DFT results

crystal, space group, case, functional, remark, result, measured
CrO₂, Pa3̄, -, DFT (r2SCAN), -, atomic volume 8.7 Å^3/atom, CrO2 (P42/mnm): volume = 9.50 Å³/atom (diffraction)
Pd₅AuSn₂, Cmmm, -, DFT (r2SCAN), -, calculated E_g 0.00 eV, -
Cs₂RbYH₆(111) surface, Fm3̄m, -, DFT (r2SCAN), perhaps lowered by a distortion, surface energy per unit area 0.25 J/m², -
chalcopyrite MgSiP2, I-42d, -, "the study of doping limits (r2SCAN, against HSE06's band edges)", -, "lowest Fermi level attainable by p-type doping, referenced to the VBM 0.29 eV; CBM energy minus n-type Fermi-level pinning energy -0.44 eV; doping limit (lesser of n-type and p-type) -0.44 eV", -
RbNi4Pb4Bi8, P21, -, DFT (r2SCAN), -, total magnetic moment per atom 0.00 Bohr magnetons per atom, -
Tl₁₃Sb₅O₂, P1̄, "wavelength: 633, thickness: 10", r2SCAN+rVV10, -, lowest plasma energy ħω_p over all polarisations 0.50 eV; second-largest principal plasma energy ħω_p as a fraction of the largest 0.64; reflectivity at 633 nm 59 %; plasmonic quality factor −ε_1/ε_2 at 633 nm 0.00; L* 82; a* 0.00, -
delta-MoN, P6₃mc, -, DFT (r2SCAN), -, ΔE_f -0.51 eV per atom, MoN (phase not stated): formation enthalpy = -17 kcal/mol
CdZn₂Ga₄Ge₃N₁₀, P2₁, -, hybrid DFT (HSE06), -, calculated E_g 2.73 eV, -
Hf(CN₂)₂, Pbcn, point defect Heᵢ, DFT (r2SCAN), in a cell of 28 atoms, binding energy of a single interstitial He atom -0.01 eV; effective volume of one added helium atom 5.4 Å³, -
Ti₃Ge₇TcSiF₃₂, Cm, -, r2SCAN+rVV10, -, ΔE_f -2.79 eV per atom, -
Ac₂HfSe₅, Pnma, -, DFT (r2SCAN), -, volumetric mass density 8.01 g/cm³; energy above the lowest-energy combination of other phases -6 meV atom⁻¹; cohesive energy of the solid 5.33 eV per atom, -
ZnNi9O10, P-1, -, r2SCAN+U, -, bulk modulus K 211 GPa, -
Na₂LiAl₁₃Te₂₀, P1, -, DFT (r2SCAN), -, ΔE_f -0.63 eV per atom, -
TaW7, P4/mmm, (102) surface, DFT (r2SCAN), -, surface energy per unit area 3.72 J/m², -
LiThCu₄, Cmmm, -, DFT (r2SCAN), -, G 27 GPa; Young's modulus E 75 GPa, -
WMo₂C₂O₂, R3̄m, -, DFT (r2SCAN), -, G 65 GPa; Young's modulus E 166 GPa, -
Ag₃MgAl₃S₇, R3, -, DFT (r2SCAN), -, total magnetic moment per atom 0.00 Bohr magnetons per atom, -
MgRh₃B, Pm3̄m, -, r2SCAN+rVV10, -, volumetric mass density 8.53 g/cm³; energy above the lowest-energy combination of other phases 64 meV atom⁻¹; cohesive energy of the solid 5.50 eV per atom; Fermi-level density of states 0.63 per eV per atom, -
chalcopyrite LiGaTe₂, I4̄2d, point defect Zn_Ga, "the study of a defect (r2SCAN, against HSE06's band edges, with one trapped carrier's self-interaction removed)", -, "defect formation energy for a midgap Fermi level, minimized over the allowed atomic chemical potentials -0.03 eV", -
Pd₃₈Zn₆As, Amm2, -, DFT (r2SCAN), the magnetic order is undecided, total magnetic moment per atom 0.07 Bohr magnetons per atom, -
Cu₁₀Ge₃, C2/m, -, DFT (r2SCAN), -, volumetric mass density 8.90 g/cm³; energy above the lowest-energy combination of other phases 27 meV atom⁻¹; cohesive energy of the solid 3.86 eV per atom; Fermi-level density of states 0.28 per eV per atom, -
Nb3PdPt6Au2, Cm, -, DFT (r2SCAN), -, bulk modulus K 231 GPa, -
InIrS₃, R3m, -, optB86b-vdW, -, atomic volume 21.0 Å^3/atom, -
FeB(410) surface, Pnma, -, DFT (r2SCAN), -, surface energy per unit area 2.11 J/m², -